Calculated properties

- CsCl-type CsH: HSE06 theoretical direct band gap 3.663 eV; vs observed: CsH (Fm-3m): band gap = 4.4 eV (at zero pressure)
- TiS3 (P21/m), sheet, 1 layer: revPBE theoretical direct band gap 0.328 eV; vs observed: bulk TiS3 (P21/m): band gap = 0.9 eV (77 K, photocurrent spectroscopy)
- CdZnO2 (Cm), (010) surface, 6.8 Å film: HSE06 theoretical direct band gap 2.286 eV
- zinc-blende GaSb (110) surface (F-43m, #216), 17.3 Å film: LDA theoretical direct band gap 0.605 eV; vs observed: bulk GaSb (sphalerite, F-43m): band gap = 0.72 eV (at Γ)
- tetragonal Ag2HgSiTe4 (100) surface (I-42m, #121), 9.4 Å film: HSEsol theoretical direct band gap 1.090 eV
- MgZnO2 (P3m1), (11-20) surface, 8.2 Å film: HSE06+D3(BJ) theoretical direct band gap 3.702 eV; vs observed: MgZnO2 (alloy, P63mc): band gap = 4.5 eV (film)
- monoclinic SnPtSe4 (C2/m, #12), two-dimensional structure, 2 layers: r2SCAN+D3(BJ)-ATM theoretical direct band gap 1.190 eV
- tetragonal HfO2 (100) surface (P42/nmc, #137), 5.3 Å film: r2SCAN theoretical direct band gap 3.102 eV; vs observed: bulk HfO2 (phase not stated): smallest direct gap = 5.9 eV
- monoclinic TiGe2O6 (001) surface (C2/c, #15), 5.2 Å film: PBEsol theoretical direct band gap 2.891 eV
- trigonal LaYO3 (11-20) surface (P3m1, #156), 5.7 Å film: PBEsol theoretical direct band gap 2.837 eV
- cubic Mg2Ge (111) surface, 7.4 Å film: HSE06@PBE theoretical direct band gap 1.231 eV; vs observed: bulk Mg2Ge (Fm-3m): smallest direct gap = 1.64 eV
- zinc-blende ZnSe (110) surface, 12.2 Å film: HSE06@PBE theoretical direct band gap 2.553 eV; vs observed: bulk ZnSe (F-43m): band gap = 2.6 eV (300 K)
- Cd2SeTe (P3m1), (11-20) surface, 6.8 Å film: HSE06 theoretical direct band gap 2.432 eV
- monoclinic Sb2GaP2As (Cm, #8), two-dimensional structure, 1 layer: PBE+D3(BJ) theoretical direct band gap 0.778 eV
- rhombohedral ordered In0.5Ga0.5N (R-3m, #166): r2SCAN theoretical direct band gap 1.157 eV; vs observed: In0.5Ga0.5N (alloy, wurtzite, P63mc): band gap = 1.75 eV (film, 295 K, optical absorption)
- tetragonal ordered SrHf0.5Zr0.5O3 (I4/m, #87): HSE06 theoretical direct band gap 5.585 eV